Calculated properties

Hg2NCl (space group #194) / PBEsol / volume 26 Å³/atom
CaNiSi2 (space group Cmcm) / PET-OMat-S (machine-learned potential) / volume 18 Å³/atom
tin(II) selenide (space group #139) / PBEsol / volume 28 Å³/atom; vs measured: SnSe (Fm-3m): volume 27.27 Å³/atom (diffraction)
CsHO (space group Pnma) / HSE06 / volume 19 Å³/atom
CaSc4Ga5 (space group #123) / PET-OMAD-S (machine-learned potential) / volume 19 Å³/atom
Rb2Pt3S4 (space group #69) / r2SCAN / volume 25 Å³/atom; vs measured: volume 25.59 Å³/atom (diffraction)
Fe2Pd2NiPt5 (space group #1) / PBEsol / volume 14 Å³/atom
Ba2CuAsO (space group #11) / SOGGA11 / volume 26 Å³/atom
CsAgBiCl6 (space group #5) / SevenNet-0 (machine-learned potential) / volume 38 Å³/atom
Zn3S2Te (space group #156) / HSE06 / volume 23 Å³/atom
SrPbZnReO6 (space group I-4) / SevenNet-l3i5 (machine-learned potential) / volume 13 Å³/atom
CaZn2GaAl (space group #44) / r2SCAN / volume 19 Å³/atom
Al2Ga2SeTe5 (space group #1) / PBEsol / volume 30 Å³/atom
FeTi2Si2 (space group P4/mbm) / r2SCAN+rVV10 / volume 14 Å³/atom
B3AlNAs3 (space group #38) / r2SCANh / volume 13 Å³/atom
Ba3Sc2Bi4 (space group #12) / PET-OMat-S (machine-learned potential) / volume 40 Å³/atom
CuNi3V4O14 (space group #1) / PBEsol (remark: doubtful) / volume 13 Å³/atom
HBiSe2O6 (space group #9) / PET-MAD-S 1.6+D3(BJ) (machine-learned potential) / volume 15 Å³/atom
ordered Cd0.5Zn0.5S (space group #122) / PBEsol / volume 22 Å³/atom
double perovskite strontium iron molybdate (space group #87) / r2SCAN / volume 12 Å³/atom; vs measured: Sr2FeMoO6 (I4/mmm): volume 12.28 Å³/atom (diffraction)
CuAgCr2Sn2Se8 (space group #44) / PBEsol / volume 22 Å³/atom
Rb2K2LiAgAs2 (space group #2) / PBEsol / volume 31 Å³/atom
PdCoSb4 (space group #14) / r2SCAN / volume 22 Å³/atom
M-terbium orthotantalate / PBEsol / volume 12 Å³/atom
Cu2MoCl6 (space group R3) / rVV10 / volume 22 Å³/atom
ordered Ta0.625Nb0.375 (space group #123) / r2SCAN / volume 18 Å³/atom
Ag3Al (space group #15) / r2SCAN / volume 17 Å³/atom
Al4BN4P (space group #8) / r2SCAN / volume 11 Å³/atom
Y6Rh4Zn3Au3 (space group #38) / r2SCAN / volume 21 Å³/atom
Pt6Ag2Zn (space group Fmmm) / HSE06 / volume 15 Å³/atom
Ta2VFe (space group P4/mmm) / PBEsol / volume 14 Å³/atom
PtCoO2 delafossite / r2SCAN / volume 10 Å³/atom